Calculated properties

Formula & Symmetry & Case & observed & Functional & Remark & Volume per atom [Å³/atom] \\
\hline
Co5Al intermetallic & Amm2 & - & - & HSE06 & doubtful: it relaxed to a cell whose proportions differ from the given one's by over 8% & 12.3 \\
Cd4Zn3S5Te2 & R3m & at 1.5 GPa & - & r²SCAN & - & 24.7 \\
CaAg2Ga3 intermetallic & P6/mmm & - & - & r²SCAN & - & 19.2 \\
TaMoInC & P-6m2 & - & - & r²SCAN & - & 15.1 \\
P4S5 & P21 & - & P4S5 (P21/m): volume 23.20 Å³/atom (diffraction) & r2SCAN+D3(BJ)-ATM & - & 24.1 \\
Sr5CaO6 & C2/m & - & - & r2SCAN+D3(BJ)-ATM & - & 16.5 \\
Pd4PtAg4 intermetallic & I4/mmm & - & - & r²SCAN & - & 15.9 \\
scandium lutetium aluminum oxide (ScLu2AlO6) & C2/m & - & - & r²SCAN & - & 11.1 \\
ScAgS2 & P-421m & - & - & PET-OMat-S (machine-learned potential) & - & 19.4 \\
N2Si & Pa-3 & -1% strain applied along the [111] axis & - & GFN1-xTB (tight binding) & - & 7.6 \\
Cu2HfRh2ScSi4 & C222 & - & - & HSE06 & - & 14.7 \\
Pd2Au2Sn intermetallic & I4/mmm & - & - & PET-OMAD-S (machine-learned potential) & - & 16.6 \\
InCoCu2Sn8 intermetallic & I4/mmm & - & - & GGA-PBEsol & - & 23.0 \\
Al2Ca2Ga2SSe7 & Pm & - & - & r²SCAN & - & 25.9 \\
tetragonal zircon BiVO4 & I41/amd & - & volume 14.63 Å³/atom (diffraction) & r²SCAN & - & 14.4 \\
Sc3Pd2Au intermetallic & P4/mmm & - & - & HSE06 & - & 18.5 \\
indium copper gallium oxide (InCu2Ga3O6) & C2/m & - & - & r²SCAN & - & 11.6 \\
VNb & Fd-3m & - & - & LDA & - & 15.1 \\
Sb3Se2 & R-3m & - & - & r²SCAN & - & 28.4 \\
Zr4NiRu & I422 & - & - & r2SCAN+rVV10 & - & 19.1 \\
cesium potassium rubidium selenide (Cs2KRbSe2) & P-4m2 & - & - & HSE03+SOC & - & 46.1 \\
gold(II) sulfate (AuSO4) & I-4 & - & AuSO4 (Pbca): volume 14.71 Å³/atom (diffraction) & HSE06 & - & 14.1 \\
silver silicide (Ag4Si) & Cmmm & - & - & HSE06 & - & 18.2 \\
zinc tin diarsenide (ZnSnAs2) & P-4m2 & - & ZnSnAs2 (I-42d): volume 25.04 Å³/atom (diffraction) & HSE06 & - & 25.5 \\
Lu2S2Se & Immm & - & - & r2SCAN+SOC & - & 25.6 \\
gold antimonide (AuSb) & P21/m & - & - & GGA-PBEsol & - & 21.9 \\
AsGaInSb & P3m1 & - & - & LDA & - & 27.8 \\
HfSe3Te3Zr2 & P3m1 & at 1.5 gigapascals & - & r2SCAN+D3(BJ) & - & 26.7 \\
BBe2F2KO3 & R32 & -1.5% isotropic strain within the (10-10) plane & unstrained BBe2F2KO3 (R32): volume 11.78 Å³/atom (diffraction) & PET-MAD-S 1.6 (machine-learned potential) & - & 11.4 \\
B2GaInN4 & I-42m & at 4.5 gigapascals & - & GGA-PBEsol & - & 9.0 \\
L11 CuPt & R-3m & at 9 gigapascals & - & N12-SX & - & 13.2 \\
tantalum niobium antimonide (Ta2NbSb) & Ama2 & - & - & GGA-PBEsol & - & 18.0 \\